{"compound": "LaAgMg3In2", "space_group": "P-4m2", "method": "PET-OMAD-S (machine-learned potential)", "vt (polycrystal) [km/s]": 2.305, "Debye characteristic temperature from elastic data [K]": 263.0}
{"compound": "Ti4Zn3Hg", "space_group": "I4/mmm", "method": "PBEsol", "remark": "without LO-TO splitting", "highest Γ-point phonon frequency [cm^-1]": 283}
{"compound": "Pt5Sn", "space_group": "P-1", "method": "HSE06", "mean atomic volume [Å³ per atom]": 16}
{"compound": "NbMoCu", "space_group": "P4/nmm", "method": "HSE06", "E_form [eV/atom]": 0.1}
{"compound": "Heusler Co2MnGa", "space_group": "Fm-3m", "system": "+1% biaxial strain in the (111) plane", "method": "TPSS", "calculated bandgap energy [eV]": 0.0, "measured": "unstrained Co2MnGa (Fm-3m): band gap = 0 eV (a metal, no gap)"}
{"compound": "Rh3P3I5Cl", "space_group": "P31m", "method": "LDA", "E_form [eV/atom]": -0.7}
{"compound": "Sc3SbS3", "space_group": "Cm", "method": "r2SCAN", "remark": "without LO-TO splitting", "highest Γ-point phonon frequency [cm^-1]": 401}
{"compound": "MgHfCuZn", "space_group": "F-43m", "method": "SCAN", "electronic DOS in a window of about ±0.2 eV centered on the Fermi energy [states/eV per atom]": 0.369, "Fermi-surface average of vF [10⁵ m/s]": 6.784}
{"compound": "In2Ga2STe3", "space_group": "P3m1", "system": "+1.5% biaxial strain in the (0001) plane", "method": "r2SCAN+D3(BJ)", "calculated bandgap energy [eV]": 0.5}
{"compound": "SrMg2Bi2", "space_group": "I4/mmm", "system": "+1% biaxial strain in the (001) plane", "method": "PBEsol", "mean atomic volume [Å³ per atom]": 31}
{"compound": "CsBiTe2", "space_group": "R-3m", "method": "PET-OMAD-S (machine-learned potential)", "E_form [eV/atom]": -0.6}
{"compound": "BaCaZn2Cd2", "space_group": "P-3m1", "method": "PET-OMat-S (machine-learned potential)", "shear modulus (VRH average) [GPa]": 11.80, "isotropic Young's modulus in the Voigt–Reuss–Hill (VRH) scheme [GPa]": 31.46, "single-crystal elastic constant C11 [GPa]": 59.41, "single-crystal elastic constant C12 [GPa]": 29.36, "single-crystal elastic constant C13 [GPa]": 20.52, "single-crystal elastic constant C33 [GPa]": 35.99}